| Compound | Symmetry | Case | Theory | Remark | Result | expt. |
|---|---|---|---|---|---|---|
| AmOBr | - | 2D form, +0.75% equibiaxial in-plane strain | PBEsol | - | max. atomic spin moment m$_s$ 5.314 Bohr magnetons; strain energy 0.888 meV per atom; mean normal membrane stress (tension positive) 0.723 N/m | - |
| aluminum selenide (AlSe) | - | 2D form, -2% equibiaxial in-plane strain | PBEsol | without LO-TO splitting | maximum zone-center phonon frequency (no LO-TO splitting) 466 cm⁻¹ | - |
| SeO$_2$ | Pmc2$_1$ | under biaxial strain of -1.5% in the (100) plane | r2SCAN+D4 | - | median optical excitation energy 7.505 eV | - |
| KAg$_2$SbCl$_6$ | R3 | - | M06-HF | - | computed bandgap energy 8.93 eV | - |
| sodium cadmium iodide (NaCdI$_3$) | R$\bar{3}$ | under biaxial strain of +1% in the (0001) plane | PBEsol | - | mean atomic volume 35.9 Å3/atom | - |
| NbTiSn2Se8 | C2/m | - | r²SCAN | - | ⟨d⟩ from the Nb site to its 6 NNs 2.607 Å | - |
| YCuNiGe2 | I-4m2 | - | SCAN+rVV10 | - | mean atomic volume 15.8 Å3/atom | - |
| m-HfO$_2$ | - | shear strain of +1.5% between the [010] and [001] directions | r²SCAN | doubtful | harmonic mean of the directional hole effective masses 2.543 m_e | - |
| MgZnSeTe | R3m | - | HSE06 | - | formation energy -0.90 eV per atom | - |
| magnesium beryllium zinc sulfide (MgBeZn$_4$S$_6$) | Cm | uniaxially strained by +2% along [100] | PBEsol | - | electron effective mass m* 0.22 m_e | - |
| samarium scandium silicide (SmScSi) | I4/mmm | under biaxial strain of -2.4% in the (100) plane | SevenNet-l3i5 (machine-learned potential) | - | strain energy 8.685 meV per atom; average in-plane stress (tensile positive) -2.507 GPa | - |
| chalcopyrite CdGeAs$_2$ | - | biaxially strained by -3.6% in the (100) plane, cell otherwise fixed | B3LYP | - | computed minimum direct band gap 1.046 eV | unstrained CdGeAs2 (I-42d): band gap 0.53 eV |
| Al5N3PAs | R3m | - | PET-MAD-S 1.6 (machine-learned potential) | without LO-TO splitting | maximum zone-center phonon frequency (no LO-TO splitting) 771 cm⁻¹ | - |
| B$_5$P$_2$Bi$_2$Sb | R3m | under biaxial strain of -2.4% in the (11$\bar{2}$0) plane | r²SCAN | - | c 43.07 Å; mass density 6.905 g/cm³; average nearest-neighbour interatomic distance 2.058 Å; shortest Bi–neighbor distance in the first coordination shell 2.232 Å; longest Bi–X distance (X = first-shell neighbor) 2.335 Å; relative change in the (11$\bar{2}$0) interplanar spacing 1.044 % | - |
| magnesium zinc oxide (MgZnO$_2$) | Pm | - | r2SCAN+rVV10 | doubtful: it includes the strain energy of another functional's geometry | formation energy -2.33 eV per atom | - |
| Sc-Au-Cu compound Sc$_3$Au$_2$Cu | P$\bar{3}$m1 | - | MACE-MPA-0 (machine-learned potential) | - | G$_{Hill}$ 38.48 GPa; isotropic Young's modulus in the Voigt–Reuss–Hill (VRH) scheme 99.89 GPa; C$_{11}$ 140.7 GPa; C$_{12}$ 59.36 GPa; C$_{13}$ 51.93 GPa; C$_{33}$ 134.5 GPa | - |